r2SCAN gives a neutral vacant O site (VO) in rhombohedral MgLa2FeO6 in R-3, no. 148 (40-site supercell) a largest shift of a host atom of 0.404 Å.

r2SCAN+D3(BJ)-ATM predicts that a neutral interstitial O atom (O(i)) in orthorhombic Mg2RhIn3 in Pmma, no. 51 (24-site supercell) has a density of states within about 0.4 eV of the Fermi level of 0.346 states/eV per atom.

r2SCAN predicts that orthorhombic ZrRh2 in Pnma, no. 62 has a density of states within about 0.4 eV of the Fermi level of 0.655 states/eV per atom.

PBEsol predicts that monoclinic Sr2GeO4 in P2_1/c, no. 14 has a formation energy of -2.59 eV per atom.

PBEsol predicts that orthorhombic SnSi3Ge4C8 in Fmm2, no. 42 has a volume of 11.7 Å³ per atom.

SevenNet-0 (machine-learned potential) gives InGa2AlO6 in C2/c (remark: without LO-TO splitting) a highest zone-center phonon of 707 cm⁻¹.

HSE06 predicts that Se-site P (PSe) (next to 2 Pt and 1 Te) in monoclinic Pt2SSe2Te in P2_1, no. 4 (6.25% P substitution) has a calculated widest gap near the Fermi level of 0.803 eV, a calculated gap between filled and empty levels of 0.696 eV, a net spin moment of the cell of 1 μB and a largest spin moment on one atom of 0.208 μB.

HSE06 gives hexagonal KLiS in P6_3/mmc, no. 194 a lattice constant a of 4.182 Å, a lattice constant c of 9.025 Å, a density of 1.898 g/cm³, a mean distance to the nearest neighbour of 2.711 Å and a shortest distance between two atoms of 2.414 Å.

HSE06 predicts that the (110) surface plane of tetragonal Y3Zn2Ga in P4/mmm, no. 123 (5.0 Å thick film) has a calculated band gap of 0.00 eV.

Experiment gives SnO2 (P42/mnm) a band gap of 3.7 eV (n-type). PBEsol+U gives Mn substituting for Sn in rutile SnO2 in P42/mnm (1 in 8) a calculated widest gap near the Fermi level of 0.681 eV and a calculated gap between filled and empty levels of 0.681 eV.

HSE06 predicts that a (001) film of CaTiF6 (approx. thickness 8 Å, Cl instead of the outermost F) has a calculated smallest direct gap of 4.849 eV.

PBEsol predicts that the (001) surface plane of orthorhombic MnCoGe (3.5 Å thick film) has a work function of 4.47 eV.

r2SCAN gives cubic Mn4LiCo7Si4 in Fd-3m, no. 227 (two solute atoms far from each other) (remark: doubtful) an interaction energy of the pair (negative for attraction) of -0.282 eV.

PBEsol predicts that the (001) surface plane of tetragonal ZrIr4Sn6 in I-42m, no. 121 (9.6 Å thick film) has a work function of 4.59 eV.

PBEsol predicts that the (100) surface plane of tetragonal U2SbN2 in I4/mmm, no. 139 (7.6 Å thick film) has a calculated band gap of 0.00 eV.

r2SCAN gives a (100) film of SrInAlTe4 (film thickness ~12 Å, plane indexed on the ordered lattice, Se replacing the outermost Te atoms) an electron affinity of 4.10 eV.

PET-OMat-S (machine-learned potential) predicts that Ba4Ir2CuAu in Pm has a volume of 37.9 Å³ per atom.

In the lab, RbScO2 (P63/mmc) shows a volume of 14.63 Å³/atom (diffraction). r2SCAN+D3(BJ) gives tetragonal RbScO2 in I-42d, no. 122 a volume of 18.7 Å³ per atom.

r2SCAN predicts that Cu2ZnGeSe4 in I-4 has a hole mass (harmonic mean over directions) of 0.151 m_e.

HSE06 predicts that a neutral Bi-on-Te antisite defect (BiTe) (3-fold site) in a sheet of Bi2Sb2Se3Te3 (20-atom supercell, elemental reference states) (remark: doubtful: the cells may differ in a second way, such as a distortion that only some of them made, so their differences needn't come from the stated change) has a formation energy of 1.01 eV.

HSE06 predicts that the (10-10) surface plane of hexagonal Cu5Al in P-62m, no. 189 (3.8 Å thick film) (remark: doubtful: it includes the strain energy of another functional's geometry) has a surface energy of 1.52 J/m².

HSE06 gives a neutral vacant Y site (VY) in monoclinic K2YSbTe4 in P2/m, no. 10 (32-atom supercell, elemental reference states) (remark: doubtful: it includes the strain energy of another functional's geometry) a formation energy of 7.71 eV.

PET-OMat-S (machine-learned potential) gives vanadium-site Si (Si(V)) in B2 VRu (1 in every 16 substituted) a substitution energy of -1.83 eV.

r2SCAN predicts that the (001) surface of Rb2SbF5 in Cmcm (6.8 Å film) has a calculated smallest direct gap of 4.887 eV.

HISS gives P substituting for N in AgNCO in R-3 (1 in 6) (remark: doubtful: the cell isn't fully relaxed) a calculated widest gap near the Fermi level of 2.696 eV and a calculated gap between filled and empty levels of 2.696 eV.

r2SCAN gives the (001) surface plane of tetragonal PdNi4Cu4 in I4/mmm, no. 139 (5.3 Å thick film) a work function of 4.78 eV.

HSE06 gives Pd-site Cd (CdPd) in tetragonal SrPd2GeP in I4mm, no. 107 (1 in every 10 substituted) a substitution energy of 1.21 eV.

HSE06 gives monoclinic Pb4Cd2Te5Se in C2/m, no. 12 an electron effective mass of 0.18 electron masses.

PBEsol predicts that tetragonal Fe6NiPt in P4/mmm, no. 123 has a density of states within about 0.4 eV of the Fermi level of 1.032 states/eV per atom, a spin polarisation near the Fermi level of -47.55 % and a largest spin moment on one atom of 2.663 μB.

PBEsol gives a neutral vacant Zn site (VZn) in rhombohedral Zr2RuZn3 in R-3m, no. 166 (24-atom supercell, elemental reference states) a formation energy of 2.12 eV.

HSE06 gives Hf2WIrO8 in Cmmm a calculated widest gap near the Fermi level of 1.321 eV, a calculated gap between filled and empty levels of 1.321 eV and a largest spin moment on one atom of 0.557 μB.

r2SCAN gives Sb substituting for Ta in TaSn3S7Se in P3m1 (1 in 4) (remark: doubtful: it includes the strain energy of another functional's geometry) a substitution energy of 1.82 eV.